r²SCAN gives orthorhombic Mn₂B₃ (Cmcm) a bulk modulus B0 of 171 GPa.
r²SCAN gives Sr2CuZn2P3 (P63/mmc) a volumetric mass density of 4.68 g/cm3, a formation energy ΔEcp relative to the most competing phases of -2 meV/atom and a cohesive energy of 3.46 eV per atom.
r²SCAN predicts that β-Al₂TiO₅ (Cmcm) has a lattice contribution to the thermal conductivity along a at 300 K (Boltzmann transport, r2SCAN functional) of 11.27 W/mK, a κL along b at 300 K (r2SCAN, phonon BTE) of 13.20 W/mK, a phonon thermal conductivity along the c axis at 300 K from r2SCAN Boltzmann transport calculations of 12.39 W/mK, a r2SCAN BTE mean free path Λ50 at 50% thermal conductivity accumulation at 300 K of 87.4 nm, an average LTC at 300 K excluding isotope scattering, from r2SCAN Boltzmann transport calculations of 12.32 W/mK and a fractional four-phonon contribution to the inverse lifetime of heat-carrying phonons at 300 K from Boltzmann transport theory at the r2SCAN level of 9.3 %. As measured, it has a thermal conductivity of 2 W/(m K) (tialite, ceramic, sintered at 1500 C, density only 2.9-3.0 g/cm3) and a thermal conductivity of 2 W/(m K).
r²SCAN gives the (11-21) surface of α-quartz BeF2 (P3121) a γ_surf of 0.9 J m-2.
HSEsol gives rhombohedral In₄SnS₈ (R3m) a static k value of 12.
r²SCAN predicts that cubic CuInAl₄S₈ (F-43m) has a volumetric mass density of 3.49 g/cm3, a formation energy ΔEcp relative to the most competing phases of -2 meV/atom and a cohesive energy of 4.26 eV per atom.
HSE06, on the structure from r2SCANh, of the electrons alone, at long wavelengths gives monoclinic CaIn₂O₄ (P2₁/c) a n (HSE06) of 1.965 and an optical birefringence from the HSE06 hybrid functional of 0.040.
r²SCAN predicts that MnIr2 (Cm) has a cell volume per atom of 14 Å^3/atom.
r²SCAN gives cubic Sc₂InS₄ (Fd-3m) a r2SCAN BTE mean free path Λ50 at 50% thermal conductivity accumulation at 300 K of 33.4 nm and a fractional four-phonon contribution to the inverse lifetime of heat-carrying phonons at 300 K from Boltzmann transport theory at the r2SCAN level of 4.4 %.
r²SCAN gives the (211) surface of MgAg2In (Fm-3m) a γ_surf of 0.9 J m-2.
r²SCAN predicts that tetragonal TiTa₃C₄ (I4/mmm) has a formation energy per atom of -0.8 eV per atom.
r2SCAN+rVV10 gives cubic Ca₄SiP₄ (P-43n) a magnetic moment of 0.0 μB per atom.
r²SCAN predicts that monoclinic CsRbSnS₃ (C2/m) has an electronic dielectric permittivity εel (r2SCAN meta-GGA) of 3.56.
linear response in r2SCAN predicts that rhombohedral In₃HfO₆ (R-3) has an electron-phonon mass enhancement parameter λ of 0.68.
GGA-PBEsol predicts that the (103) surface of SrY2O2 (I4/mmm) has a γ_surf of 0.6 J m-2.
r²SCAN gives tetragonal TlInSe2 (I4/mcm) a high-frequency dielectric constant ε∞ of 8.43.
r²SCAN predicts that the (01-18) rhombohedral Sc₃N₂ surface (R-3m) has a γ_surf of 1.4 J m-2.
r2SCAN+rVV10, without spin-orbit coupling, over all directions predicts that V2O5 (Pnma) has an effective mass of electrons of 3.63 m_e.
r²SCAN gives Sc2WO6 (P42/mnm) a volumetric mass density of 5.82 g/cm3, a formation energy ΔEcp relative to the most competing phases of 9 meV/atom and a cohesive energy of 6.87 eV per atom.
r²SCAN predicts that rhombohedral Mn₂SiO₄ (R-3) has a formation energy per atom of -2.4 eV per atom. In the lab, Mn2SiO4 (Pnma) shows a formation enthalpy of -1730.5 kJ/mol (298 K).
HSE06, with r2SCAN's spin-orbit correction gives monoclinic YMoN₃ (C2/c) a theoretical photodiode band gap of 3.01 eV.
r2SCAN+rVV10 predicts that ZnGaSnSb3 (Imm2) has a shear modulus G of 28 GPa and a modulus of elasticity of 71 GPa.
r²SCAN predicts that cubic LiB₆ (Pm-3m) has a magnetic moment of 0.0 μB per atom.
Boltzmann equation in PET-MAD, on a structure that the potential relaxed and DFT didn't, with Ga's mass set to 50.9 gives cubic In₃GaO₆ (Ia-3) (temperature: 300, mass of: Ga, mass: 50.9) an orientationally averaged κph at T = 300 K from the BTE with a machine-learned force field and an artificial mass for one element of 7.69 W/mK, a lattice thermal conductivity along the most conductive direction at 300 K from the Boltzmann transport equation (machine-learned potential, atomic mass of one element changed) of 7.69 W/mK, a smallest principal value of the MLIP-based BTE lattice thermal conductivity tensor at 300 K with the mass of one element artificially altered of 7.69 W/mK, a lattice thermal conductivity anisotropy ratio κ_max/κ_min at 300 K (BTE, machine-learned potential, one element's mass changed) of 1.00, an isotopically pure κ_lat at 300 K (orientational average, phonon BTE, machine-learned force field, mass substitution on one element) of 7.70 W/mK and a phonon ⟨Γ/ω⟩ at 300 K (MLIP, BTE, modified mass for one element) of 2.24 %.
r²SCAN predicts that tetragonal Pb₂GeO₄ (P4₂/mbc) has a static k value of 15.
r²SCAN gives the (110) surface of HfGe (Pnma) a workfunction of 3.7 eV.
r²SCAN predicts that HoFeO3 (Pnma) (remark: 4f moments left out) has a site magnetic moment (max.) of 3.80 μB, a saturation magnetization of 0.00 T and a lowest energy among non-FM spin configurations, referenced to FM of -279 meV per magnetic atom. In the lab, it shows an ordered moment of 7.5 μB (for Ho, 1.25 K, neutron powder diffraction) and a saturation magnetisation of 0.0091 T (orthoferrite, weak net moment).
r²SCAN predicts that the (01-13) trigonal Ta₂N surface (P-3m1) has a workfunction of 4.0 eV.
Ziman's formula (on r2SCAN's electron-phonon coupling, with PBEsol's spin-orbit correction) gives tetragonal Ta₅As₄ (I4/m) a relative increase in electron-phonon resistivity with temperature at 300 K in r²SCAN (spin-orbit correction included, if any) of 0.363 % per K.
HSE predicts that NaGaP (C2/m) has a theoretical direct band gap of 1.37 eV, a volumetric mass density of 3.18 g/cm3 and a formation energy ΔEcp relative to the most competing phases of -11 meV/atom.
r²SCAN predicts that trigonal Ni₂GaAl₂ (P-3m1) has a magnetic moment of 0.0 μB per atom.
r2SCAN+rVV10 predicts that hexagonal SrPd₆Sn₄ (P-6m2) has a cell volume per atom of 19 Å^3/atom.